DFT results

When Mo3Si (Pm-3n) is measured, the density is 8.9 g/cm³ (A15) and a = 4.89 Å. When A15 Mo$_{3}$Si [Pm$\bar{3}$n] is calculated with DFT (PBEsol), the crystal density is 9.131 g/cc, the avg. NN distance r$_{NN}$ is 2.503 Å, the lattice parameter along the a axis is 4.862 Å and the average of the 12 shortest interatomic distances from the Si site is 2.718 Å. We ran DFT (PBEsol) on In2AlAs3 [P3m1] and found that its crystal density is 5.053 g/cc, its avg. NN distance r$_{NN}$ is 2.542 Å, its lattice parameter along the a axis is 4.209 Å, its cell length c is 10.31 Å and its average of the 4 shortest interatomic distances from the As site is 2.579 Å. When unstrained NiSi2 (cubic, Fm-3m) is measured, the density is 4.8 g/cm³ (calculated from X-ray lattice constants). When CaF2-type NiSi$_{2}$ (under uniaxial strain of -1.5% in the [001] direction) is calculated with DFT (PBEsol), the crystal density is 4.885 g/cc, the avg. NN distance r$_{NN}$ is 2.332 Å, the shortest Si nearest-neighbour distance is 2.332 Å, the maximum distance from Si to its first-shell neighbors is 2.332 Å and the average lateral strain is 0.658 %. We ran DFT (PBEsol) on Li7 Zn1 [P$\bar{6}$m2] and found that its crystal density is 1.346 g/cc, its avg. NN distance r$_{NN}$ is 2.850 Å, its lattice parameter along the a axis is 5.812 Å, its cell length c is 4.806 Å, its avg. distance from Li to its 12 NNs is 2.922 Å and its avg. distance from Zn to its 12 NNs is 2.898 Å. In experiments on Mg3As2 (P-3m1), a = 4.264, c = 6.738 Å (La2O3 type). In experiments on Mg3As2 (Mn2O3 type, Ia-3), the density is 3.138 g/cm³ (X-ray). We ran DFT (PBEsol) on beta-Mg$_{3}$As$_{2}$ [P$\bar{3}$m1] and found that its crystal density is 3.520 g/cc, its avg. NN distance r$_{NN}$ is 2.665 Å, its lattice parameter along the a axis is 4.261 Å, its cell length c is 6.684 Å and its average of the 7 shortest interatomic distances from the As site is 2.753 Å. When CuAu-ordered Ga$_{0.5}$Al$_{0.5}$As is calculated with DFT (PBEsol), the crystal density is 4.482 g/cc, the avg. NN distance r$_{NN}$ is 2.457 Å, the lattice parameter along the a axis is 4.014 Å, the cell length c is 5.669 Å and the average of the 4 shortest interatomic distances from the As site is 2.457 Å. Experimentally, YAs (Fm-3m) has a density of 5.59 g/cm³ (298 K) and a = 5.786 Å (NaCl type). We ran DFT (PBEsol) on rock-salt YAs [Fm$\bar{3}$m] and found that its crystal density is 5.727 g/cc, its avg. NN distance r$_{NN}$ is 2.874 Å, its lattice parameter along the a axis is 5.749 Å and its average of the 6 shortest interatomic distances from the As site is 2.874 Å. When Al1 Co1 Cu1 Nb1 [P4mm] is calculated with DFT (PBEsol), the crystal density is 7.729 g/cc, the avg. NN distance r$_{NN}$ is 2.499 Å, the lattice parameter along the a axis is 2.797 Å, the cell length c is 6.658 Å and the average of the 13 shortest interatomic distances from the Nb site is 2.767 Å. We ran r2SCAN meta-GGA on CaSSe4 [Cmcm] and found that its crystal density is 3.506 g/cc, its avg. NN distance r$_{NN}$ is 2.353 Å, its lattice parameter along the a axis is 8.748 Å, its unit cell dimension b is 8.370 Å, its cell length c is 10.04 Å and its Se-site bond distance averaged over the first neighbor shell is 2.251 Å. Experimentally, HfC (Fm-3m) has a density of 12.7 g/cm³ (cubic) and a = 4.63 Å (fcc, pyrolytic deposit). We ran DFT (PBEsol) on NaCl-type HfC and found that its crystal density is 12.95 g/cc, its avg. NN distance r$_{NN}$ is 2.303 Å, its lattice parameter along the a axis is 4.605 Å and its average of the 6 shortest interatomic distances from the Hf site is 2.303 Å. When ScTiN2 [P4/nmm] (2 + 2 superlattice) is calculated with DFT (PBEsol), the crystal density is 4.942 g/cc, the avg. NN distance r$_{NN}$ is 2.107 Å, the lattice parameter along the a axis is 3.064 Å, the cell length c is 8.648 Å, the avg. distance from Ti to its 6 NNs is 2.144 Å and the avg. distance from Sc to its 6 NNs is 2.186 Å. When Ir3 S2 Sn2 [R$\bar{3}$m] is calculated with DFT (PBEsol), the crystal density is 11.72 g/cc, the avg. NN distance r$_{NN}$ is 2.448 Å, the lattice parameter along the a axis is 5.685 Å, the cell length c is 13.34 Å and the average of the 2 shortest interatomic distances from the Ir site is 2.311 Å. Experiment gives CdS (F-43m) a density of 4.82 g/cm³ (cubic) and a = 5.82 Å (cubic, X-ray diffraction). When zinc-blende CdS [F-43m] is calculated with DFT (PBEsol), the crystal density is 4.835 g/cc, the avg. NN distance r$_{NN}$ is 2.526 Å, the lattice parameter along the a axis is 5.833 Å and the average of the 4 shortest interatomic distances from the S site is 2.526 Å. When ordered Mg$_{0.5}$Cd$_{0.5}$S [R3m] is calculated with DFT (PBEsol), the crystal density is 3.527 g/cc, the avg. NN distance r$_{NN}$ is 2.465 Å, the lattice parameter along the a axis is 4.065 Å, the cell length c is 19.82 Å and the average of the 4 shortest interatomic distances from the S site is 2.486 Å. We ran DFT (PBEsol) on ordered Rb$_{0.75}$K$_{0.25}$I [Pm$\bar{3}$m] and found that its crystal density is 3.519 g/cc, its avg. NN distance r$_{NN}$ is 3.618 Å, its lattice parameter along the a axis is 7.237 Å, its avg. distance from K to its 6 NNs is 3.618 Å and its avg. distance from Rb to its 6 NNs is 3.618 Å. When Si2 Y1 (phase not stated) is measured, the density is 4.35 g/cm³ (pycnometry). When Si2 Y1 [I4/mmm] is calculated with r2SCAN meta-GGA, the crystal density is 3.644 g/cc, the avg. NN distance r$_{NN}$ is 2.422 Å, the lattice parameter along the a axis is 4.093 Å, the cell length c is 7.892 Å and the Si-site bond distance averaged over the first neighbor shell is 2.213 Å.